Simulation summary

Q: What does r2SCAN meta-GGA give for pyrochlore Ir2Gd2O7?
A: The net moment is 1.45 μB per atom.

Task: estimate the r²SCAN+U result for CaCr2O4 (space group Pnma).
Answer: net moment 0.00 μB per atom

Experimentally, YbNaS2 (R-3m) has a saturation moment per atom of 0.4 μB (in a saturating field, in the basal plane, high-field magnetization).
Q: What does r2SCAN meta-GGA give for YbNaS2 (space group R-3m, No. 166)?
A: The net moment is 0.00 μB per atom.

Q: What does r²SCAN+U give for CrBF5 (space group C2/c, No. 15)?
A: The net moment is 0.57 μB per atom.